Q: What does HSE06+D3(BJ) give for Hf$_{2}$TaSe$_{3}$Te$_{3}$ in No. 156?
A: The formation energy is -1.02 eV/atom.

Task: estimate the PET-MAD-S 1.6+D3(BJ) (machine-learned potential) result for ordered Mg$_{0.25}$Hg$_{0.25}$Zn$_{0.5}$S in No. 160 (ε$_{biax}$ = -1.2% in the (0001) plane).
Answer: volume 21.2 Å³/atom

Q: What does DFT-r2SCAN give for K$_{2}$Ti$_{2}$O$_{5}$ in No. 12?
A: The volume is 15.6 Å³/atom.

Task: estimate the MACE-MPA-0 (machine-learned potential) result for LaAlTa$_{2}$O$_{8}$ in No. 65 (remark: without LO-TO splitting).
Answer: highest zone-center phonon 773 cm-1

Task: estimate the SevenNet-0 (machine-learned potential) result for ordered Hg$_{0.75}$Zn$_{0.25}$S$_{0.25}$Te$_{0.75}$ in No. 160 (ε$_{biax}$ = +1.2% in the (11-20) plane) (remark: without LO-TO splitting).
Answer: highest zone-center phonon 248 cm-1

Q: What does PET-OMat-S (machine-learned potential) give for ZnIn$_{2}$Se$_{4}$ in No. 111 (ε$_{biax}$ = -2% in the (001) plane)?
A: The volume is 27.9 Å³/atom.
Measurements on unstrained ZnIn2Se4 (I-4) find a volume of 26.60 Å³/atom (diffraction).

Task: estimate the DFT-PBEsol result for PdAu$_{3}$ in No. 139.
Answer: resistivity times mean free path, ρλ (in the basal plane) 9.657 10⁻¹⁶ Ω m² and resistivity times mean free path, ρλ (along c) 9.914 10⁻¹⁶ Ω m²

Q: What does PET-MAD-S 1.6 (machine-learned potential) give for Co$_{2}$RhNi$_{3}$Mg$_{6}$ in No. 71 (ε$_{biax}$ = -1% in the (001) plane)?
A: The lowest optical phonon at the zone centre (negative if imaginary) is 73.98 cm⁻¹.